DFT results

Ti3Ru4Ni2Al3 (P-3m1) (P-3m1 order with 67% unlike pairs) was studied in PET-OMat-S (machine-learned potential), where its elastic constant C44 equals 90.69 GPa, its Poisson's ratio (Hill average) equals 0.285, its longitudinal speed of sound in a polycrystal equals 6.536 km/s, its transverse speed of sound in a polycrystal equals 3.586 km/s and its elastic Debye temperature equals 498.2 K. zinc-blende BeTe was studied in HSE, where its lattice constant a equals 5.630 Å, its density equals 5.085 g/cm³, its mean distance to the nearest neighbour equals 2.438 Å, its shortest distance from Be to its first shell of neighbours equals 2.438 Å and its longest distance from Be to its first shell of neighbours equals 2.438 Å. Experimentally, it has a = 5.63 Å (zincblende) and a density of 5.09 g/cm³. Within GGA-PBEsol, zircon-type AsO4Yb (+3% [001] uniaxial strain) is found to have a mean electron mass of 0.41 m_e. Within MS-PBEl, SiU3 (Pm-3m) is found to have a volume of 18.2 Å³/atom. When it is measured, the volume is 20.52 Å³/atom (diffraction). Within GGA-PBEsol, Cu3FeS2Se2 (Cmm2) is found to have a volume of 19.1 Å³/atom. Within GGA-PBEsol, BaClPSr (R3m) (remark: doubtful) is found to have a mean electronic relative permittivity of 5.775 and a long-wavelength refractive index (mean over directions) of 2.403. Within AM05, La2MgMoO6 (R-3) is found to have a density of states within about 0.2 eV of the Fermi level of 0.454 states/eV per atom, a spin polarisation near the Fermi level of 99.96 % and a largest spin moment on one atom of 1.395 μB. Al8CN4S2Si (Amm2) was studied in HSE, where its density of states within about 0.4 eV of the Fermi level equals 0.061 states/eV per atom. Au2PRbSe4 (I222) (under biaxial strain of +2.25% in the (001) plane, other dimensions fixed) was studied in rev-vdW-DF2, where its mean electron mass equals 0.36 m_e. Au6MgTa (P4/mmm) (biaxial ε_∥ = -1.2%, (100) plane) was studied in r²SCAN, where its density of states within about 0.2 eV of the Fermi level equals 0.588 states/eV per atom, its energy relative to the unstrained cell equals 0.252 meV/atom and its mean in-plane stress, positive in tension equals -0.433 GPa. Within MACE-MPA-0 (machine-learned potential), Sc4ZrAg (P4/mmm) is found to have a shear modulus (Hill average) of 30.07 GPa, a Young's modulus (Hill average) of 75.69 GPa, an elastic constant C11 of 103.7 GPa, an elastic constant C12 of 12.86 GPa, an elastic constant C13 of 42.40 GPa and an elastic constant C33 of 68.30 GPa. Within GGA-PBEsol, CrTe6Ti3 (R-3) is found to have a volume of 23.2 Å³/atom.